Computed values

According to PBEsol+SOC, CdO₃V (space group Pnma, orthorhombic) has a magnetic moment per atom of 0.20 μB per atom. In experiments on it, the net moment is 0.2 μB/atom (roughly, at 2 K, by SQUID magnetometry, on a polycrystal). At the r2SCAN level, CoFeMn₂ (space group R3m, rhombohedral) shows a magnetic moment per atom of 3.04 μB per atom. At the r2SCAN level, a sheet of BaRh2F12 (space group P-1) (1 layer) shows a magnetic moment per atom of 0.27 μB per atom. At the OFR2 level, Fe₃Mn₃Sn₂ (space group Pm, monoclinic) shows a magnetic moment per atom of 1.45 μB per atom.